Computed values

[SevenNet-0 (machine-learned potential)] zinc-blende ZnS: V/N = 20.2 Å³ per atom [experimental value: volume 19.84 Å³/atom (diffraction)]
[r2SCAN meta-GGA] tetragonal CsRb4Ca2As3 (space group I4/mmm, #139): V/N = 36.7 Å³ per atom
[r2SCAN meta-GGA] Ag3NbS4 (space group P-43m): V/N = 27.6 Å³ per atom
[SevenNet-l3i5 (machine-learned potential)] rhombohedral In2PSb (space group R-3m, #166): V/N = 25.0 Å³ per atom
[DFT (PBEsol)] tetragonal Ti4V4Mn4Fe3Co (space group I4mm, #107): V/N = 11.9 Å³ per atom
[DFT (PBE)] Al2In2GaP5 (space group Pm): V/N = 22.9 Å³ per atom
[DFT (PBEsol)] monoclinic MoRuGe2 (space group P21, #4): V/N = 14.6 Å³ per atom
[DFT (PBEsol)] Cu4TiS4 (space group I-42m): V/N = 16.8 Å³ per atom